Computed values

r²SCAN run on trigonal MoTl2O6 (space group No. 150) finished: volume = 13.2 Å³ per atom
r²SCAN+rVV10 run on monoclinic In4Zn3Te9 (space group No. 5) finished: shear modulus = 18 GPa, Young's modulus = 45 GPa
r²SCAN+U run on CsFePO5 (space group P-1) finished: largest atomic moment = 3.81 μB, magnetisation = 0.00 T, lead of parallel spins over the best other order = -135 meV per magnetic atom
r²SCAN run on tetragonal GaFeN2 (space group No. 122) finished: shear modulus = 80 GPa, Young's modulus = 210 GPa
r²SCAN run on tetragonal Zn2NiMnGe2 (space group No. 115) finished: volume = 14.6 Å³ per atom
r²SCAN run on monoclinic MoGa2MgS6 (space group No. 15) finished: formation energy = -0.87 eV per atom
r²SCAN run on orthorhombic BeFeSi (space group No. 62) finished: density = 5.36 g/cm³, energy above competing phases = 28 meV/atom, cohesive energy = 4.62 eV/atom; vs measured: BeFeSi (Γ): density 5.13 g/cm³
r²SCAN+U run on Ni3MoO6 (space group C2) finished: volume = 10.8 Å³ per atom
r²SCAN run on orthorhombic vanadium oxyhydroxide (VO(OH)) (space group No. 31) finished: largest atomic moment = 1.55 μB, size of the spin polarisation at Fermi level = 100 %
r²SCAN run on cubic Sn3Co8Ti3Hf2 (space group No. 221) finished: formation energy = -0.36 eV per atom
r²SCAN run on Cu2Zn (space group Fm-3m) finished: magnetic moment = 0.00 μB per atom
r²SCAN run on Ca6Sn2O7F2 (space group P-3) finished: formation energy = -2.81 eV per atom
r²SCAN+U run on cubic TiGd3O6 (space group No. 206) finished: volume = 14.5 Å³ per atom
r²SCAN+rVV10 run on triclinic TiMgLuH7 (space group No. 2) finished: formation energy = -0.49 eV per atom
r²SCAN+U run on monoclinic RuFeCaO4 (space group No. 14) finished: formation energy = -1.96 eV per atom
r²SCAN+U run on triclinic CuCd3O8 (space group No. 2) finished: largest atomic moment = 0.61 μB, magnetisation = 0.00 T, lead of parallel spins over the best other order = -38 meV per magnetic atom
r²SCAN+rVV10 run on monoclinic Rh2Mn2S5 (space group No. 15) finished: magnetic moment = 0.00 μB per atom
r²SCAN run on InOsO4 (space group P21212) finished: formation energy = -1.38 eV per atom
r²SCAN+rVV10 run on MgCoCuZn2As3 (space group C2/m) finished: volume = 16.4 Å³ per atom
the RPA on formation and cohesion (on r²SCAN's orbitals) run on scheelite-type lead molybdate finished: formation energy by the RPA = -1.84 eV per atom, cohesive energy by the RPA = 5.04 eV per atom; vs measured: formation enthalpy -1053 kJ/mol (298 K, Kubaschewski's thermochemical tables)
r²SCAN run on hexagonal Al2CuAgO4 (space group No. 187) finished: computed band gap = 1.26 eV
r²SCAN+rVV10 run on triclinic MoV2O8 (space group No. 2), non-spin-polarized finished: shear modulus = 27.4 GPa, Young's modulus = 67.3 GPa
r²SCAN run on P8Se3S17 (space group C2) finished: magnetic moment = 0.00 μB per atom
r²SCAN+U run on orthorhombic lithium cuprate (Li2CuO2) (space group No. 71) finished: shear modulus = 50 GPa, Young's modulus = 129 GPa
r²SCAN run on BiAlO3 (space group Pca21) finished: volume = 15.6 Å³ per atom
r²SCAN run on rhombohedral In3O4 (space group No. 166) finished: volume = 14.4 Å³ per atom
r²SCAN run on tetragonal AlMn2YGe (space group No. 107) finished: shear modulus = 50 GPa, Young's modulus = 125 GPa
r²SCAN run on rhombohedral WCr6O12 (space group No. 148) finished: volume = 11.3 Å³ per atom
r²SCAN+rVV10 run on triclinic Cu3Ge2Sb5 (space group No. 1) finished: density = 6.78 g/cm³, energy above competing phases = 39 meV/atom, cohesive energy = 3.41 eV/atom, states at Fermi level = 0.16 per eV per atom
r²SCAN run on orthorhombic PbCo4FeY12 (space group No. 71) finished: largest atomic moment = 2.63 μB, magnetisation = 0.00 T, size of the spin polarisation at Fermi level = 0.00 %, lead of parallel spins over the best other order = -4 meV per magnetic atom
r²SCAN run on orthorhombic GaCo2B (space group No. 25) finished: formation energy = -0.21 eV per atom
r²SCAN run on SrMn2PtTe6 (space group Pm) (remark: the magnetic order is undecided) finished: largest atomic moment = 4.42 μB, magnetisation = 0.09 T, size of the spin polarisation at Fermi level = 29 %, lead of parallel spins over the best other order = -62 meV per magnetic atom